Simulation summary

Calculations on HfWO5 in Pmn21, #31 (at 6 GPa) with GGA-PBEsol yield a lattice parameter a of 3.797 Å, a lattice parameter b of 3.855 Å, a c of 13.08 Å, a crystallographic density D_x of 7.675 g/cm³, a mean nearest-neighbour (NN) spacing of 1.881 Å and an average distance from the Hf site to its 5 nearest neighbors of 2.007 Å.
With GGA-PBEsol, we obtain for Ta5W5N12 in P321 a lattice parameter a of 5.048 Å, a c of 10.56 Å, a crystallographic density D_x of 14.19 g/cm³, a mean nearest-neighbour (NN) spacing of 2.102 Å, a smallest first-neighbour distance of tungsten of 2.098 Å and a d_max from W to its first coordination shell of 2.197 Å.
With GGA-PBE, we obtain for AlGa5N6 in P31m, #157 a lattice parameter a of 5.551 Å, a c of 5.215 Å, a crystallographic density D_x of 5.484 g/cm³ and a mean nearest-neighbour (NN) spacing of 1.941 Å.
Calculations on Pb3ZrNb2O9 in P4mm with GGA-PBEsol yield a lattice parameter a of 4.079 Å, a c of 12.29 Å, a crystallographic density D_x of 8.464 g/cm³, a mean nearest-neighbour (NN) spacing of 2.144 Å, a smallest first-neighbour distance of oxygen of 1.961 Å and a d_max from O to its first coordination shell of 2.187 Å.
Calculations on Pb3In2O6 in I4/mmm with r²SCAN yield a lattice parameter a of 4.123 Å, a c of 20.74 Å, a crystallographic density D_x of 8.923 g/cm³ and a mean nearest-neighbour (NN) spacing of 2.188 Å.
Calculations on SnGeS2Se2 in Pm, #6 (+0.8% uniaxial strain along [001]) with PBE+D3(BJ) yield a lattice parameter a of 5.852 Å, a lattice parameter b of 3.627 Å, a c of 6.359 Å, a crystallographic density D_x of 5.086 g/cm³, a mean nearest-neighbour (NN) spacing of 2.534 Å and a smallest first-neighbour distance of selenium of 2.564 Å.
Experimentally, RbNiCl3 (P63/mmc) has a = 6.95, c = 5.9 Å (298 K). With GGA-PBEsol, we obtain for RbNiCl3 in P63/mmc a lattice parameter a of 6.875 Å, a c of 5.811 Å, a crystallographic density D_x of 3.497 g/cm³, a mean nearest-neighbour (NN) spacing of 2.581 Å, a smallest first-neighbour distance of nickel of 2.366 Å and a d_max from Ni to its first coordination shell of 2.366 Å.
With r²SCAN+D3(BJ), we obtain for AlBN2 in Imm2, #44 (-0.8% uniaxial strain along [010]) a lattice parameter a of 2.667 Å, a lattice parameter b of 24.94 Å, a c of 4.545 Å, a crystallographic density D_x of 2.891 g/cm³, a mean nearest-neighbour (NN) spacing of 1.622 Å and a smallest first-neighbour distance of nitrogen of 1.471 Å.
Calculations on ScInO3 in R3c, #161 with GGA-PBEsol yield a lattice parameter a of 5.410 Å, a c of 14.44 Å, a crystallographic density D_x of 5.657 g/cm³, a mean nearest-neighbour (NN) spacing of 2.074 Å, a smallest first-neighbour distance of oxygen of 2.061 Å and a d_max from O to its first coordination shell of 2.270 Å.
With GGA-PBEsol, we obtain for CrWVO6 in P-421m a lattice parameter a of 4.597 Å, a c of 8.738 Å, a crystallographic density D_x of 6.884 g/cm³, a mean nearest-neighbour (NN) spacing of 1.931 Å, a smallest first-neighbour distance of tungsten of 1.925 Å and a d_max from W to its first coordination shell of 1.953 Å.
Calculations on In4Te2SeS in Fmm2 with GGA-PBEsol yield a lattice parameter a of 6.894 Å, a lattice parameter b of 11.40 Å, a c of 11.51 Å, a crystallographic density D_x of 6.062 g/cm³, a mean nearest-neighbour (NN) spacing of 2.825 Å and a smallest first-neighbour distance of indium of 2.500 Å.
Calculations on YInAl2O6 in R32 with GGA-PBE yield a lattice parameter a of 5.268 Å, a c of 12.88 Å, a crystallographic density D_x of 5.692 g/cm³, a mean nearest-neighbour (NN) spacing of 1.963 Å, a smallest first-neighbour distance of indium of 2.125 Å and a d_max from In to its first coordination shell of 2.125 Å.
With r²SCAN, we obtain for In2Ga2AlP5 in R3m, #160 (-2.4% biaxial strain in the (0001) plane) a lattice parameter a of 3.886 Å, a c of 49.61 Å, a crystallographic density D_x of 4.230 g/cm³, a mean nearest-neighbour (NN) spacing of 2.393 Å, a smallest first-neighbour distance of aluminum of 2.365 Å and a d_max from Al to its first coordination shell of 2.374 Å.
Calculations on TaMoSn2S8 in Pmm2, #25 (+1% biaxial strain in the (010) plane) with r²SCAN+D3(BJ) yield a lattice parameter a of 3.456 Å, a lattice parameter b of 11.98 Å, a c of 6.221 Å, a crystallographic density D_x of 4.967 g/cm³, a mean nearest-neighbour (NN) spacing of 2.477 Å and a smallest first-neighbour distance of tantalum of 2.469 Å.
In experiments on TiCoSb (C1b half-Heusler, F-43m) at ambient pressure, a = 5.883 Å (X-ray powder diffraction). With r²SCAN, we obtain for half-Heusler TiCoSb in F-43m (at 2 GPa) a lattice parameter a of 5.828 Å, a crystallographic density D_x of 7.668 g/cm³, a mean nearest-neighbour (NN) spacing of 2.524 Å, a smallest first-neighbour distance of antimony of 2.524 Å, a d_max from Sb to its first coordination shell of 2.524 Å and a volume change of -1.249 %.
Calculations on InGa5PAs5 in Cm, #8 (+1.5% biaxial strain in the (010) plane) with GGA-PBE yield a lattice parameter a of 15.40 Å, a lattice parameter b of 4.042 Å, a c of 9.892 Å, a crystallographic density D_x of 4.871 g/cm³, a mean nearest-neighbour (NN) spacing of 2.492 Å and a smallest first-neighbour distance of phosphorus of 2.431 Å.
With GGA-PBE, we obtain for MnFePdNi5 in Amm2, #38 (-1.2% uniaxial strain along [010]) a lattice parameter a of 3.629 Å, a lattice parameter b of 7.155 Å, a c of 7.309 Å, a crystallographic density D_x of 8.937 g/cm³, a mean nearest-neighbour (NN) spacing of 2.496 Å and a smallest first-neighbour distance of iron of 2.462 Å.
As measured, HoB2 (AlB2 type, P6/mmm) has a = 3.279, c = 3.811 Å (high-pressure synthesis). As measured, unstrained HoB2 (AlB2 type, P6/mmm) has a density of 8.8 g/cm³ (calculated from lattice constants). With GGA-PBE, we obtain for AlB2-type holmium diboride (+2% biaxial strain in the (0001) plane) a lattice parameter a of 3.328 Å, a c of 3.826 Å, a crystallographic density D_x of 8.440 g/cm³, a mean nearest-neighbour (NN) spacing of 2.185 Å, a smallest first-neighbour distance of boron of 1.922 Å and a d_max from B to its first coordination shell of 1.922 Å.
With GGA-PBEsol, we obtain for Mg3ZnO4 in Cmmm, #65 (-2% biaxial strain in the (001) plane) a lattice parameter a of 5.851 Å, a lattice parameter b of 8.281 Å, a c of 3.027 Å, a crystallographic density D_x of 4.581 g/cm³, a mean nearest-neighbour (NN) spacing of 2.065 Å and a smallest first-neighbour distance of magnesium of 2.050 Å.
With GGA-PBEsol, we obtain for MgCdZnO3 in Cm, #8 (+2% uniaxial strain along [001]) a lattice parameter a of 11.06 Å, a lattice parameter b of 3.295 Å, a c of 4.816 Å, a crystallographic density D_x of 5.252 g/cm³, a mean nearest-neighbour (NN) spacing of 2.007 Å and a smallest first-neighbour distance of oxygen of 1.964 Å.
Measurements on AgCrSe2 (R3m) find a = 3.681, c = 21.21 Å (300 K, diffraction). With GGA-PBE, we obtain for AgCrSe2 in R3m a lattice parameter a of 3.753 Å, a c of 21.08 Å, a crystallographic density D_x of 6.158 g/cm³, a mean nearest-neighbour (NN) spacing of 2.547 Å, a smallest first-neighbour distance of chromium of 2.529 Å and a d_max from Cr to its first coordination shell of 2.583 Å.
Calculations on Cr3Ag4CuO8 in P2, #3 with PBE+U yield a lattice parameter a of 5.285 Å, a lattice parameter b of 5.963 Å, a c of 6.360 Å and a cell angle beta (conventional cell) of 110.3 deg.
With GGA-PBEsol, we obtain for CuZnO2 in P4/nmm, #129 a lattice parameter a of 3.865 Å, a c of 6.739 Å, a crystallographic density D_x of 5.310 g/cm³ and a mean nearest-neighbour (NN) spacing of 1.961 Å.
Calculations on Ta2WMo3C6 in Cm, #8 (+4.5% uniaxial strain along [001]) with GGA-PBE yield a lattice parameter a of 9.829 Å, a lattice parameter b of 4.359 Å, a c of 6.499 Å, a crystallographic density D_x of 11.43 g/cm³, a mean nearest-neighbour (NN) spacing of 2.136 Å and a smallest first-neighbour distance of molybdenum of 2.028 Å.